Computed values

## FeNbO<sub>4</sub> in No. 65, -1% biaxial strain in the (001) plane
PBEsol results
remark: not the ground state
largest single-site spin moment (m<sub>max</sub>): 3.723 μ_B
total energy per atom referenced to zero strain: 2.352 meV/atom
mean in-plane stress (negative in compression): -3.398 GPa

## ScAgCoF<sub>6</sub> in No. 150
r2SCAN results
largest single-site spin moment (m<sub>max</sub>): 2.780 μ_B

## Y<sub>2</sub>NiCoO<sub>6</sub> in No. 187
HSE06 results
remark: not the ground state
largest single-site spin moment (m<sub>max</sub>): 1.747 μ_B

## ilmenite-type MnSnO<sub>3</sub>, +0.75% shear strain between [11-20] and [0001]
r2SCAN results
remark: not the ground state
largest single-site spin moment (m<sub>max</sub>): 4.529 μ_B

## MnBr<sub>2</sub>, ultrathin sheet, +0.5% biaxial strain in its plane
PBE results
largest single-site spin moment (m<sub>max</sub>): 4.442 μ_B
total energy per atom referenced to zero strain: 0.277 meV/atom
average in-plane stress σ<sub>2D</sub> (+ tensile, − compressive): 0.201 N/m

## Gd2NiPtO6 in P21/c
PBE+U results
largest single-site spin moment (m<sub>max</sub>): 6.840 μ_B

## Ba2MnNbO6 in I4/mmm
PBE+U results
largest single-site spin moment (m<sub>max</sub>): 3.810 μ_B

## gaspéite (NiCO<sub>3</sub>), +4.5% shear strain between [11-20] and [1-100]
PBEsol results
largest single-site spin moment (m<sub>max</sub>): 1.507 μ_B
total energy per atom referenced to zero strain: 5.573 meV/atom
shear stress component: 4.523 GPa
measured: NiCO3 (R-3c): ordered moment = 1.9 μB (for Ni, at 4.5 K, by neutron diffraction, on a powder)